[r2SCAN+rVV10] ordered CaBr0.5Cl1.5 (space group P21/m): volume = 23.3 Å³ per atom
[GGA-PBE] Cr2LiAs3 (space group P63/mcm): volume = 16.7 Å³ per atom
[r²SCAN] KGaC2N4 (space group C2/m): volume = 13.4 Å³ per atom
[r²SCAN] Ti3MnN4 (space group P4/mmm): volume = 9.5 Å³ per atom
[r²SCAN] CuCoO5As (space group C2/c): volume = 10.5 Å³ per atom
[r²SCAN] MnLa2NaS5 (space group I4/mcm): volume = 24.1 Å³ per atom
[r2SCAN+rVV10] PaON (space group F-43m): volume = 13.0 Å³ per atom
[r2SCAN+U] orthorhombic neodymium orthoferrite: volume = 11.9 Å³ per atom; vs experiment: volume = 11.82 Å³/atom (293 K, diffraction)
[r²SCAN] Co2Ca2SiC (space group Immm): volume = 16.9 Å³ per atom
[GGA-PBE] GeSi2O6 (space group C2/c): volume = 14.0 Å³ per atom
[r2SCAN+rVV10] MnSr2I4F2 (space group P-4m2): volume = 30.4 Å³ per atom
[r2SCAN+rVV10] TlScZrS6 (space group C2/m): volume = 22.0 Å³ per atom
[r²SCAN] NaPdTl (space group Fmmm): volume = 21.7 Å³ per atom
[r²SCAN] Mn3CdTe4 (space group P-4m2): volume = 32.3 Å³ per atom
[r²SCAN] Ga2RhEu (space group Cmcm): volume = 19.8 Å³ per atom
[r²SCAN] RuMn4B2P (space group I4/mcm): volume = 10.7 Å³ per atom
[r²SCAN] Mn2OCN2 (space group C2): volume = 11.2 Å³ per atom
[GGA-PBE] BiCdK (space group P4/nmm): volume = 35.2 Å³ per atom
[r²SCAN] Zn3RuY2 (space group R-3m): volume = 18.1 Å³ per atom
[GGA-PBE] Rh2BaP2 (space group I4/mmm): volume = 20.0 Å³ per atom
[r²SCAN] Ca6Cu2Sn7 (space group C2/m): volume = 26.6 Å³ per atom; vs experiment: volume = 26.78 Å³/atom (293 K, diffraction)
[r²SCAN] NbZr4SiB2 (space group I4/mcm): volume = 16.5 Å³ per atom
[r²SCAN] Ga2MgSc2 (space group P4/mbm): volume = 19.9 Å³ per atom; vs experiment: volume = 20.07 Å³/atom (293 K, diffraction)
[GGA-PBE] La2HSe2Cl (space group Ibam): volume = 23.3 Å³ per atom
[r2SCAN+rVV10] lead(II) oxide (PbO) (space group Ibam): volume = 19.3 Å³ per atom; vs experiment: PbO (P4/nmm): volume = 19.83 Å³/atom (295 K, diffraction)
[r²SCAN] AcNi2Sn2 (space group P21/m): volume = 21.3 Å³ per atom
[r²SCAN] mercury titanate (HgTiO3) (space group R-3): volume = 12.4 Å³ per atom
[r²SCAN] PbBeO3 (space group R-3c): volume = 11.3 Å³ per atom
[r2SCANh] CsLaF4 (space group P4/mmm): volume = 19.6 Å³ per atom
[GGA-PBE] Lu3GeN (space group Pm-3m): volume = 19.3 Å³ per atom
[r²SCAN] ScNaS2 (space group R-3m): volume = 20.1 Å³ per atom
[r²SCAN] ordered Mg0.25Zn0.75Se (space group P-4m2): volume = 23.6 Å³ per atom